Computed values

Mg(OH)2·H2O (space group #4); r2SCAN+D3; calculated band gap: 4.99 eV
YFe4Zn8 (space group #139); r2SCAN; ρ: 7.30 g/cm³; ΔE vs. competing phases: 112 meV atom⁻¹; cohesive energy: 2.75 eV atom⁻¹; DOS at E_F: 0.59 per eV per atom
Rb2Tl2Al3F13 (space group #10); r2SCAN+rVV10; modulus of rigidity: 15.5 GPa; Young's modulus E: 40.1 GPa
FrAlHBr3 (space group #14); HSE06+D3; formation energy per atom: -1.27 eV atom⁻¹
copper(II) oxide (CuO) (space group #181); r2SCAN; net magnetization: 0.00 μB per atom
HgF2 (space group I4/mcm); PBE; volume: 14.9 A^3/atom [measured: HgF2 (Fm-3m): volume = 14.17 Å³/atom (diffraction)]
LiSr2AgN2 (space group P42/mnm); r2SCAN; net magnetization: 0.00 μB per atom
CsTaVO5 (space group #12); r2SCAN; net magnetization: 0.00 μB per atom
Rb2Co3Se4 (space group #72); r2SCAN+rVV10; calculated E_g (direct): 0.99 eV
GeTa2O6 (space group #9); PBE; volume: 13.1 A^3/atom
CaMgZn4N4 (space group #164); HSE06; calculated E_g (direct): 1.64 eV; ρ: 5.46 g/cm³; ΔE vs. competing phases: 41 meV atom⁻¹
LiAgFe2Te4 (space group #16); r2SCAN+rVV10; ρ: 5.41 g/cm³; cohesive energy: 3.29 eV atom⁻¹
YbHF (space group #129); r2SCAN; net magnetization: 0.00 μB per atom
Hf3Zr2Ge3 (space group #63); r2SCAN; ρ: 10.06 g/cm³; ΔE vs. competing phases: 7 meV atom⁻¹; cohesive energy: 6.06 eV atom⁻¹; DOS at E_F: 0.43 per eV per atom
LaSeBr (space group #14); an optimally tuned hybrid with spin-orbit coupling; calculated band gap: 3.82 eV
Cr3HC2O2 (space group #187); PBE; ρ: 5.44 g/cm³; cohesive energy: 5.27 eV atom⁻¹; DOS at E_F: 0.14 per eV per atom
Na6BiH2Br (space group #194); HSE06; calculated E_g (direct): 2.22 eV
Sr2VO3Cl (space group #129); r2SCAN+U+rVV10; largest site-resolved magnetic moment: 1.44 μ_B; magnetization: 0.00 T; energy advantage of parallel spin alignment over the best alternative arrangement: -7 meV per magnetic atom
CeMg2Si2-type BaPd2As2; r2SCAN; ρ: 7.45 g/cm³; ΔE vs. competing phases: -17 meV atom⁻¹; cohesive energy: 4.05 eV atom⁻¹; DOS at E_F: 0.25 per eV per atom
CuFeO(PO4) (space group #15), transition: Néel; r2SCAN linear response, Monte Carlo; Néel temperature from linear-response theory: 279 K
LuInN2 (space group R-3m); r2SCAN; net magnetization: 0.00 μB per atom
NbV3O6 (space group R3); r2SCAN+U; ρ: 5.29 g/cm³
B3C2N3 (space group #160); PBE; modulus of rigidity: 406 GPa; Young's modulus E: 899 GPa
RbCoF4 (space group #8); r2SCAN+U (remark: the magnetic order is undecided); net magnetization: 0.22 μB per atom
Cu3SbSe4 (space group I-42m); PBE; net magnetization: 0.00 μB per atom
NaTl2MoF6 (space group #225); r2SCAN+U (remark: the magnetic order is undecided); net magnetization: 0.30 μB per atom
alpha-chromium oxide hydroxide (space group #160); r2SCAN+U; formation energy per atom: -1.91 eV atom⁻¹ [measured: Cr2O3(H2O) (phase not stated): formation enthalpy = -358 kcal/mol (298 K)]
Ti2SiO5 (space group #141); r2SCAN+U; volume: 11.8 A^3/atom
K5AuO2I2 (space group #55); r2SCAN+rVV10; net magnetization: 0.00 μB per atom
CeCuGa (space group P-62m); PBE; net magnetization: 0.00 μB per atom
SrMn4Bi3Te2 (space group #187); r2SCAN; formation energy per atom: -0.46 eV atom⁻¹
NiMnO3 (space group P6322); r2SCAN; net magnetization: 0.20 μB per atom [measured: NiMnO3 (R-3): saturation moment per atom = 0.088 μB (298 K, room temperature, not ground state)]